DFT results

Q: What does DFT (r2SCAN) give for RbNiSbF6 (space group P3) (remark: doubtful)?
A: The hole effective mass (harmonic mean over directions) is 6.196 m_0.

Task: estimate the PBEsol+D3 result for LiZnP (space group F-43m) (-3% biaxial strain in the (111) plane).
Answer: theoretical Eg^dir 1.791 eV

In the lab, AgCN (R3m) shows a highest zone-centre phonon of 2164 cm⁻¹ (powder, infrared spectroscopy).
Q: What does DFT-LDA give for AgCN (space group R3m) (remark: doubtful: it relaxed to a cell whose proportions differ from the given one's by over 8%; without LO-TO splitting)?
A: The highest Γ-point phonon frequency is 2175 cm^-1.

Q: What does DFT (PBEsol) give for RbLaO2 (space group P63/mmc) (remark: without LO-TO splitting)?
A: The highest Γ-point phonon frequency is 428 cm^-1.